β-gallium sesquioxide in C2/m, (100)-oriented surface, 17.9 Å thin film by GGA-PBEsol => EA 4.86 eV; vs measured: electron affinity 4 eV (single crystal, (100) face, photoemission spectroscopy)
tetragonal BiNbO8Si2 in I-4m2, (100)-oriented surface, 10.2 Å thin film by GGA-PBEsol => EA 4.74 eV
In3GaSe4 in Cm, sheet, 2 layers by DFT-LDA (remark: doubtful) => EA 4.65 eV
rhombohedral GeSb2Se4 in R3m, 2D sheet, 1-layer-thick film by rev-vdW-DF2 (remark: doubtful) => EA 5.74 eV
Na3LiS4 in P-6m2, (11-20) surface, 10.8 Å film by HSE06@PBE => EA 2.66 eV
orthorhombic InN3Sc2 in Immm, (010)-oriented surface, 6.8 Å thin film by DFT-LDA => EA 3.33 eV
GeSiO4 in Cmmm, (100) surface, 15.3 Å film by WC => EA 5.63 eV
CuPt-ordered In0.5Ga0.5P, (11-20)-oriented surface, 4.1 Å thin film by GGA-PBE => EA 3.62 eV